Br₄Cl₂LiRbTe (space group C2) was studied in GGA-PBEsol, where its volume equals 33.6 Å³/atom.

When N2OSi2 (Cmc21) is measured, the volume is 11.81 Å³/atom (diffraction). sinoite (N₂OSi₂) was studied in GGA-PBEsol, where its volume equals 12.0 Å³/atom.

Within SevenNet-0 (machine-learned potential), CuF₈Mg₂ (space group C2/m) is found to have a volume of 11.4 Å³/atom.

Cu₂GeS₃TeZn (space group Cm) (P1 chemical order, 50% hetero-pairs) was studied in r²SCAN, where its volume equals 20.5 Å³/atom.

Fe₂In₄LuY (space group Amm2) was studied in MACE-MPA-0 (machine-learned potential), where its volume equals 21.6 Å³/atom.

ilmenite CdO₃Sn (R3̄ chemical order, 25% hetero-pairs) was studied in SevenNet-l3i5 (machine-learned potential), where its volume equals 13.6 Å³/atom.

Within SCAN+rVV10, Ga₄LaMg (space group P6/mmm) is found to have a volume of 20.2 Å³/atom.

Within PET-OMAD-S+D3(BJ) (machine-learned potential), C₃H₉ISn (space group P2₁/m) is found to have a volume of 12.2 Å³/atom.

Within HSE, CdPb₂S₂Se (space group Imm2) is found to have a volume of 25.5 Å³/atom.

Within PET-MAD-S 1.6+D3(BJ) (machine-learned potential), S₃Se₅W₄ (space group Pm) (-1.6% (001) biaxial strain) is found to have a volume of 19.2 Å³/atom.

Cu₂MnPt (space group I4/mmm) (ferromagnetic alignment) was studied in r2SCAN-L, where its volume equals 13.5 Å³/atom.

Within GGA-PBEsol, Cl₆KRbTi (space group I4̄) is found to have a volume of 26.3 Å³/atom.

Within GGA-PBEsol, AsGeLa₄Se₂ (space group P2/m) is found to have a volume of 28.3 Å³/atom.

Ge2Sn2S5Se3 (space group P3m1) (at 2 GPa) was studied in MACE-MPA-0+D3(BJ) (machine-learned potential), where its volume equals 20.8 Å³/atom.

CoCu₂I₄ (space group Fmm2) was studied in r²SCAN, where its volume equals 30.8 Å³/atom.

Within r²SCAN, Ba2LaIrO6 (space group C2/m) (-0.5% biaxial strain in the (001) plane) is found to have a volume of 15.7 Å³/atom.